Computed values

1. Rb2CuVS4 (Fddd): r²SCAN0 calculated bandgap energy 3.27 eV
2. α-dibismuth trimolybdenum dodecaoxide: DFT-r2SCAN (remark: of the electrons alone, at long wavelengths) refractive index n 2.25, double refraction 0.151
3. wulfenite (PbMoO4) (I41/a), on the r2SCAN structure: DD-r²SCANH with spin-orbit coupling calculated minimum direct band gap 4.36 eV
4. calcium tetraborate (No. 14): BLYP volume 10.6 Å^3/atom
5. CdTbCsSe₃ (No. 63): revTPSS (remark: 4f levels left out) calculated bandgap energy 2.30 eV [observed: band gap 2.6 eV (single crystal, (001) face)]
6. anglesite (PbSO4) (Pnma): DFT-HSE06 formation energy -1.49 eV atom⁻¹ [observed: formation enthalpy -918.4 kJ/mol (BaSO4 type, 298 K)]
7. CsGdCdSe3 (Cmcm), on the r2SCAN+rVV10 structure: LC-ωPBE calculated bandgap energy 7.75 eV [observed: band gap 2.6 eV (single crystal, (010) face)]
8. tungsten tetrachloride (No. 12): PBE+D3 unit-cell parameter a 11.822 angstrom, lattice parameter b 6.452 angstrom, lattice constant c 8.176 angstrom, ∠(a, c) 131.34 deg [observed: a = 11.782, b = 6.475, c = 8.062 Å (single crystal, single-crystal X-ray diffraction, on the paper's own axes)]
9. zinc-blende CdSe (F-43m): DFT-PBEsol volume 28.1 Å^3/atom [observed: CdSe (P63mc): volume 28.05 Å³/atom (diffraction)]
10. manganese phosphorus trisulfide (No. 12): rVV10 unit-cell parameter a 6.071 angstrom, lattice parameter b 10.526 angstrom, lattice constant c 6.744 angstrom, ∠(a, c) 107.31 deg [observed: a = 6.05, b = 10.52, c = 6.8 Å (monoclinic layered, powder, 300 K, diffraction, on the paper's own axes)]
11. GdPd3 (Pm-3m): BLYP unit-cell parameter a 4.233 angstrom [observed: a = 4.08 Å (diffraction)]
12. Yb2Ti2O7 (Fd-3m): BLYP volume 12.1 Å^3/atom [observed: volume 11.48 Å³/atom (293 K, diffraction)]
13. ε-tellurium tetraiodide: revPBE (remark: it relaxed far from the starting structure) volume 83.6 Å^3/atom
14. LaOs2 (P63/mmc): DFT-r2SCAN unit-cell parameter a 5.336 angstrom, lattice constant c 9.321 angstrom [observed: a = 5.419, c = 9.083 Å (MgZn2 type (C14))]
15. rock-salt calcium telluride (No. 225), structure from r2SCAN with the rVV10 vdW correction: an optimally tuned hybrid with spin-orbit coupling calculated minimum direct band gap 3.95 eV
16. rock-salt AgBr (Fm-3m): BEEF-vdW, with its ensemble's spread formation energy -0.39 eV atom⁻¹ [observed: formation enthalpy -100.37 kJ/mol (298 K)]
17. scheelite lithium gadolinium fluoride: DFT-r2SCAN elastic tensor component C33 161 GPa, elastic tensor component C44 38.2 GPa, elastic tensor component C66 24.6 GPa
18. ZrGeTe₄ (No. 36): rev-vdW-DF2 unit-cell parameter a 4.000 angstrom, lattice parameter b 16.063 angstrom, lattice constant c 11.058 angstrom [observed: a = 3.986, b = 15.95, c = 11.021 Å (orthorhombic layered, single crystal XRD, on the paper's own axes)]
19. BaZnP2O7 (P-1): HSEsol (remark: of the electrons alone, at long wavelengths) refractive index n 1.67, double refraction 0.0476
20. rock-salt calcium oxide: rev-vdW-DF2 (remark: without LO-TO splitting) highest Γ-point phonon frequency 277 1/cm [observed: highest zone-centre phonon 311 cm⁻¹]
21. wolframite-type MnMoO4 (P2/c): PBE0 volume 11.4 Å^3/atom [observed: MnMoO4 (C2/m): volume 14.23 Å³/atom (diffraction)]
22. L12 Rh₃Nb: r²SCAN+D4 orientation-averaged shear modulus G 163 GPa, isotropic modulus of elasticity E 410 GPa, orientation-averaged Poisson's ratio 0.257, elastic tensor component C11 442 GPa, elastic tensor component C12 201 GPa, elastic tensor component C13 201 GPa
23. Al₂Ca₃Si₃O₁₂ (No. 230): HSE06+D3 calculated bandgap energy 7.26 eV
24. orthorhombic PdS2 (Pbca): DFT-PBEsol lattice constant c 7.528 angstrom [observed: a = 5.46, b = 5.541, c = 7.531 Å (powder, on the paper's own axes)]
25. cubic Laves phase Al₂Gd: vdW-DF3-opt2 volume 20.3 Å^3/atom
26. titanium oxybromide (No. 59), at the r2SCAN+U+rVV10 geometry: LC-ωPBE calculated minimum direct band gap 8.28 eV [observed: band gap 2.0 eV (single crystal, transmittance edge)]
27. RhGe (Pnma): r²SCANh volume 14.9 Å^3/atom [observed: volume 15.01 Å³/atom (diffraction)]
28. zircon (ZrSiO₄): DFT-r2SCAN volume 10.9 Å^3/atom [observed: volume 10.99 Å³/atom (diffraction)]
29. Mg₂GeSe₄ (No. 62): AM05 volume 23.9 Å^3/atom
30. bismuth oxyselenide (No. 139): revPBE (remark: of the electrons alone, at long wavelengths) refractive index n 3.55, double refraction 0.495
31. antifluorite lithium oxide: r²SCAN+D3 calculated minimum direct band gap 6.45 eV
32. HoRh (Pm-3m): r²SCAN+rVV10 unit-cell parameter a 3.364 angstrom [observed: a = 3.377 Å (CsCl type, 298 K)]